Simulation summary

Li4SeS [P4/mmm, No. 123] was studied in DFT-PBEsol, where its V/N equals 16 Å3/atom.

Within DFT-PBEsol, Ta2VN3 [P-6m2] is found to have a V/N of 10 Å3/atom.

KI [Fm-3m] was studied in DFT-PBE, where its V/N equals 46 Å3/atom. Measurements on KI (Fm-3m) find a volume of 44.09 Å³/atom (diffraction).

Within WC, AlTi2N MAX phase (-2.4% (0001) biaxial strain) is found to have a V/N of 12 Å3/atom.

the Cd-Pd compound CdPd [P-6m2, No. 187] was studied in PET-OMat-S (machine-learned potential), where its V/N equals 18 Å3/atom. In experiments on CdPd (P4/mmm), the volume is 16.64 Å³/atom (diffraction).

rhombohedral lanthanum aluminium oxide [R-3c, No. 167] (under 9 GPa) was studied in DFT-r2SCAN, where its V/N equals 10 Å3/atom. Experiment gives LaAlO3 (R-3c) at ambient pressure a volume of 10.85 Å³/atom (diffraction).

Within SCC-DFTB (tight binding), elemental silicon-II is found to have a V/N of 17 Å3/atom. In the lab, Si (Fd-3m) shows a volume of 20.02 Å³/atom (298 K, diffraction).

Within DFT-PBEsol, tetragonal diplatinum silicide (-3% (001) biaxial strain) is found to have a V/N of 15 Å3/atom. When unstrained Pt2Si (I4/mmm) is measured, the volume is 15.49 Å³/atom (diffraction).

Within non-SCC DFTB (tight binding), BN [F-43m] (+1% biaxial strain in the (111) plane) is found to have a V/N of 6 Å3/atom. In experiments on unstrained BN (F-43m), the volume is 5.91 Å³/atom (diffraction).

Within DFT-PBEsol, 2H-carborundum (+2% (0001) biaxial strain) is found to have a V/N of 11 Å3/atom. Measurements on unstrained SiC (P63mc) find a volume of 10.34 Å³/atom (diffraction).

D022 NbPd3 [I4/mmm] was studied in DFT-PBEsol, where its V/N equals 15 Å3/atom. In experiments on NbPd3 (I4/mmm), the volume is 14.90 Å³/atom (diffraction).

Within MEAM (force field), L12 Pd3Ti [Pm-3m, No. 221] (under uniaxial strain of -0.8% in the [001] direction) is found to have a V/N of 15 Å3/atom. In the lab, unstrained Pd3Ti (Pm-3m) shows a volume of 13.94 Å³/atom (diffraction).

GeSi3 [P-4m2, No. 115] (+3.6% (110) biaxial strain) was studied in DFT-PBEsol, where its V/N equals 21 Å3/atom.

Within AM05, LiAlSi [F-43m] is found to have a V/N of 17 Å3/atom. When it is measured, the volume is 17.38 Å³/atom (diffraction).

Within DFT-PBEsol, the Ir-Pt-Ag compound IrPtAg2 [P4/mmm, No. 123] is found to have a V/N of 16 Å3/atom.

rocksalt calcium monosulfide [Fm-3m, No. 225] was studied in DFT-PBEsol, where its V/N equals 22 Å3/atom. Measurements on it find a volume of 23.03 Å³/atom (diffraction).

Within DFT-r2SCAN, Cs2NaYCl6 (dicesium sodium yttrium hexachloride) [Fm-3m, No. 225] is found to have a V/N of 31 Å3/atom. Measurements on it find a volume of 30.97 Å³/atom (diffraction).

Within PET-OMat-S (machine-learned potential), the hafnium tantalum carbide HfTa2C3 [P-3m1, No. 164] is found to have a V/N of 12 Å3/atom.

the Pt-Cu-Al compound PtCuAl2 [P-6m2, No. 187] was studied in PET-OMAD-S (machine-learned potential), where its V/N equals 14 Å3/atom.

CdHgSSe [P3m1] was studied in r2SCAN+D3(BJ), where its V/N equals 27 Å3/atom.

Within DFT-PBEsol, L12 Cu3Au (under 4 GPa) is found to have a V/N of 12 Å3/atom. In experiments on Cu3Au (Pm-3m) at ambient pressure, the volume is 13.08 Å³/atom (diffraction).

Within PET-OMat-S (machine-learned potential), macedonite (lead(II) titanate) (under 5 GPa) is found to have a V/N of 13 Å3/atom. In experiments on PbTiO3 (P4mm) at ambient pressure, the volume is 12.66 Å³/atom (90 K, diffraction).

Within WC, fluorite-type In2Au is found to have a V/N of 24 Å3/atom. In the lab, it shows a volume of 22.91 Å³/atom (diffraction).

Within DFT-PBEsol, Heusler SnNi2Lu [Fm-3m, No. 225] is found to have a V/N of 16 Å3/atom. In experiments on SnNi2Lu (Fm-3m), the volume is 15.97 Å³/atom (diffraction).